{"formula": "SrCuTeF", "sg": "P4/nmm", "case": "-1.2% uniaxial strain parallel to [100]", "xc": "rev-vdW-DF2", "volume [Å³ per atom]": 20.8}
{"formula": "Al₄GaN₃O₃", "sg": "Pmm2", "xc": "vdW-DF-cx", "volume [Å³ per atom]": 11.6}
{"formula": "SrZn₂PtGe", "sg": "I4mm", "xc": "PET-OMat-S (machine-learned potential)", "volume [Å³ per atom]": 20.6}
{"formula": "La4Ru4Si3Ge", "sg": "I4mm", "xc": "OFR2", "volume [Å³ per atom]": 21.2}
{"formula": "silver tetrachloroaurate (AgAuCl₄)", "sg": "C2/c", "case": "-1% biaxial strain parallel to (001)", "measured": "unstrained AgAuCl4 (C2/c): volume 24.88 Å³/atom (diffraction)", "xc": "rVV10", "volume [Å³ per atom]": 24.3}
{"formula": "Cd₄MgZnSe₅Te", "sg": "Cm", "xc": "HSE", "volume [Å³ per atom]": 28.6}
{"formula": "InPtAl5", "sg": "P4/mmm", "xc": "r²SCAN", "volume [Å³ per atom]": 18.0}
{"formula": "Rb₂HgSiSe₄", "sg": "I4̄2m", "xc": "r2SCAN+SOC", "volume [Å³ per atom]": 29.7}
{"formula": "ordered LaCo₂BSi₀.₅Ge₀.₅", "sg": "Amm2", "xc": "r²SCAN", "volume [Å³ per atom]": 15.1}
{"formula": "PtPdAl₂", "sg": "Fm3̄m", "xc": "PET-OMAD-S (machine-learned potential)", "volume [Å³ per atom]": 14.2}
{"formula": "chromium(II) sulfide (CrS)", "sg": "P6₃/mmc", "measured": "volume 14.81 Å³/atom (diffraction)", "xc": "r²SCAN", "remark": "not the ground state; doubtful", "volume [Å³ per atom]": 16.7}
{"formula": "PdAl2Se4", "sg": "I-42m", "xc": "PET-OMAD-S (machine-learned potential)", "volume [Å³ per atom]": 22.8}